When tetragonal LuScCu2O2Te2 (P4mm, #99) is calculated with DFT-PBEsol, the volume is 16.9 Å³ per atom. We ran r2SCAN+D3(BJ) on cubic Ca2AlTaO6 (Fm-3m, #225) and found that its electron effective mass is 0.78 electron masses. When monoclinic InAl2NP2 (Cm, #8) is calculated with hybrid DFT (HSE06), the volume is 17.9 Å³ per atom. When fluorite-type SrCl2 is calculated with optB88-vdW, the lowest optical phonon at the zone centre (negative if imaginary) is 148.0 cm⁻¹. We ran HSE06+D3(BJ) on trigonal PtSnS2Te2 (P3m1, #156) and found that its density of states within about 0.2 eV of the Fermi level is 0.191 states/eV per atom. When unstrained Sr3V2O8 (rhombohedral, R-3m) is measured, the optical gap is 3.85 eV (fundamental absorption boundary, optical absorption). When palmierite-type Sr3V2O8 ((10-10) in-plane biaxial strain of +3%, no out-of-plane cell relaxation) is calculated with optB88-vdW, the calculated smallest direct gap is 3.780 eV. When CsCl-type CoSi (Pm-3m, #221) (uniaxial [001] strain of +0.5%) is calculated with hybrid DFT (HSE06), the calculated band gap is 0.00 eV. We ran DFT-PBEsol on Cd4HgSeTe4 (I-4) (+1.2% uniaxial strain along [110]) (remark: without LO-TO splitting) and found that its highest zone-center phonon is 173 cm⁻¹. When Mg3ZnO4 (P-6m2) (+3% uniaxial strain along [11-20], other dimensions held) is calculated with DFT (r2SCAN), the calculated band gap is 2.86 eV. When trigonal HgP2 (P-3m1, #164) is calculated with r2SCAN+rVV10, the lowest optical phonon at the zone centre (negative if imaginary) is 16.15 cm⁻¹. We ran WC on cubic TiIrP (F-43m, #216) (remark: without LO-TO splitting) and found that its highest zone-center phonon is 288 cm⁻¹. When PtAg2Cu4 (I4/mmm) is calculated with DFT-PBEsol, the lowest optical phonon at the zone centre (negative if imaginary) is 38.24 cm⁻¹, the resistivity from phonons at 300 K (in the basal plane) is 5.826 μΩ cm, the resistivity from phonons at 300 K (along c) is 5.340 μΩ cm, the electron-phonon coupling constant λ is 0.175 and the electrons' mean free path at 300 K is 20.90 nm. We ran r2SCAN+SOC on rutile MoO2 (P42/mnm) and found that its magnetic moment is 0.67 μB per atom. When monoclinic K2SnZn2Te4 (C2/m, #12) is calculated with PBEsol+U, the volume is 31.7 Å³ per atom. Experiment gives CsCdCl3 (Pm-3m) a volume of 28.12 Å³/atom (diffraction). We ran MS-PBEl on cubic CsCdCl3 (Pm-3m) and found that its volume is 30.8 Å³ per atom. We ran DFT-PBEsol on tetragonal ZnSO4 (I-4, #82) (remark: without LO-TO splitting) and found that its highest zone-center phonon is 1086 cm⁻¹.